AlBiFe2O6 (R3) was studied in MACE-MPA-0 (machine-learned potential), where its V/N equals 11 Å3/atom.

In$_{3}$AlO$_{6}$ (R3) (-1.6% biaxial strain in the (0001) plane) was studied in DFT (PBEsol), where its V/N equals 11 Å3/atom.

PdPtTe$_{2}$ (Pmmm) (+3% uniaxial strain along [001]) was studied in DFT (PBEsol), where its V/N equals 26 Å3/atom.

Within PET-OMat-S (machine-learned potential), MnFeNi$_{6}$ (P4/mmm) (-0.8% uniaxial strain along [001]) is found to have a V/N of 11 Å3/atom.

Cu2ZnSnS4 (I-4) (-0.8% biaxial strain in the (001) plane) was studied in DFT (PBEsol), where its V/N equals 19 Å3/atom. In experiments on unstrained Cu2ZnSnS4 (I-4), the volume is 20.02 Å³/atom (293 K, diffraction).

Within rev-vdW-DF2, ScBN$_{2}$ (P$\bar{3}$m1) is found to have a V/N of 10 Å3/atom.

Cu2O (Pn-3m) (+2% uniaxial strain along [110]) was studied in DFT (PBEsol), where its V/N equals 13 Å3/atom. In experiments on unstrained Cu2O (Pn-3m), the volume is 12.96 Å³/atom (diffraction).

Within AM05, Ca$_{6}$BiSbN$_{2}$ (Fm$\bar{3}$m) is found to have a V/N of 23 Å3/atom.